Computed values

PBE gives Sn4Cu3Au (space group C2/m) a theoretical band gap of 0.00 eV.
PBEsol predicts that VCoSi (space group Pnma) has a formation energy of -0.65 eV/atom.
vdW-DF2 predicts that a sheet of 2H-tungsten disulfide (space group P63/mmc) (1 ML) has an electron affinity of 4.61 eV. In experiments on WS2 (R3m), the electron affinity is 3.62 eV (film, 1 layer, inverse photoemission with UPS).
EAM (force field) predicts that a L12 MgAg3(111) slab (film 7.2 angstroms in thickness) has a surface energy γ of 0.76 J/m^2.
PBE+D3(BJ) predicts that a sheet of Pt2SnS3Se3 (space group Cm) (2-layer-thick film) (remark: doubtful) has an electron affinity of 4.69 eV.
PBE gives a fcc nickel(001) slab (film 10.6 angstroms in thickness) a surface energy γ of 2.25 J/m^2. Experimentally, Ni (Fm-3m) has a mean surface energy of 1.73 J/m².
PBEsol gives B1 aluminum arsenide a density of states within about 0.4 eV of the Fermi energy of 0.363 states/eV per atom.
PW91 predicts that a β-germanium nitride(0001) slab (film 7.7 angstroms in thickness) has an electron affinity of 5.13 eV.
PBE gives P on the Se site (P_Se) in germanium diselenide (space group I-42d) (substituted fraction x = 1/16) a cell spin magnetic moment of 1 μB and a highest spin magnetic moment among all atomic sites of 0.274 μB.
LDA predicts that an alpha-magnesium(0001) slab (film 15.4 angstroms in thickness) has a workfunction of 3.81 eV. In experiments on the (0001) surface of Mg (P63/mmc), the work function is 3.84 eV (hcp, (0001) face).
r2SCAN gives an Al3NiRu(110) slab (space group I4mm) (film 4.3 angstroms in thickness) a workfunction of 4.67 eV.
LDA predicts that a sheet of PtTe (space group R-3m) (3-layer-thick film) has a workfunction of 4.82 eV.
HSE06@PBE gives a sheet of GaAgBr4 (space group C2/m) (1 ML) an ionization potential (IP) of 7.03 eV.
AM05 gives a ScMg2(10-10) slab (space group P63/mmc) (film 8.3 angstroms in thickness) (remark: doubtful: it includes the strain energy of another functional's geometry) a surface energy γ of 1.02 J/m^2.
PBEsol gives a D022 tantalum trialuminide(100) slab (space group I4/mmm) (film 9.7 angstroms in thickness) a theoretical band gap of 0.00 eV. Measurements on bulk TaAl3 (I4/mmm) find a band gap of 0 eV (metallic, no gap).
HSE06 gives the (100) surface of Y2Sc2InN5 (space group C2/m) (19.2 Å film) a theoretical minimum direct band gap of 1.050 eV.